{"formula": "monoclinic Ag2Au", "sg": "No. 15", "xc": "LAK", "density of states within about 0.4 eV of the Fermi level [states/eV per atom]": 0.242}
{"formula": "rock salt SnP", "sg": "No. 225", "case": "Al-on-Sn substitution, on 1 of 16 sublattice sites", "xc": "DFT-PBEsol", "density of states within about 0.4 eV of the Fermi level [states/eV per atom]": 0.318}
{"formula": "tetragonal MnAu2", "sg": "No. 139", "measured": "ordered moment = 3.5 μB (for Mn)", "xc": "DFT-PBE", "density of states within about 0.4 eV of the Fermi level [states/eV per atom]": 0.357, "spin polarisation near the Fermi level [%]": -5.53, "largest spin moment on one atom [μB]": 3.887}
{"formula": "monoclinic ordered Ga0.5Al0.5", "sg": "No. 6", "case": "Ge-on-Al substitution (next to 8 Al and 4 Ga), on 1 of 16 sublattice sites", "xc": "DFT (r2SCAN)", "remark": "doubtful", "density of states within about 0.4 eV of the Fermi level [states/eV per atom]": 0.300}
{"formula": "monoclinic ordered W0.5Mo0.5P1.5As0.5", "sg": "No. 8", "xc": "DFT-PBEsol", "density of states within about 0.4 eV of the Fermi level [states/eV per atom]": 0.192}
{"formula": "rhombohedral ordered Ta0.5Nb0.5C", "sg": "No. 166", "xc": "WC", "density of states within about 0.4 eV of the Fermi level [states/eV per atom]": 0.345}
{"formula": "orthorhombic PtSi", "sg": "No. 62", "case": "Au-on-Pt substitution, on 1 of 16 sublattice sites", "xc": "DFT-PBEsol", "density of states within about 0.4 eV of the Fermi level [states/eV per atom]": 0.255}
{"formula": "Sc2PBr3", "sg": "P4/mmm", "case": "Se substituting for P, 1 in 4", "xc": "DFT-PBE", "density of states within about 0.4 eV of the Fermi level [states/eV per atom]": 0.277}
{"formula": "trigonal TaSiC2", "sg": "No. 156", "case": "In-on-Ta substitution, on 1 of 9 sublattice sites", "xc": "DFT (r2SCAN)", "density of states within about 0.4 eV of the Fermi level [states/eV per atom]": 0.289}
{"formula": "fcc Pb", "xc": "DFT-PBE", "remark": "doubtful", "density of states within about 0.4 eV of the Fermi level [states/eV per atom]": 0.513}
{"formula": "hexagonal ordered Mg0.5Zn0.5", "sg": "No. 194", "case": "Al-on-Zn substitution, doped with 16.7% aluminum", "xc": "DFT-PBE", "density of states within about 0.4 eV of the Fermi level [states/eV per atom]": 0.353}
{"formula": "hexagonal Ir11Ni", "sg": "No. 187", "case": "Cu-on-Ir substitution (site 5 of 6), doped with 9.09% copper", "xc": "DFT-PBE", "density of states within about 0.4 eV of the Fermi level [states/eV per atom]": 1.254}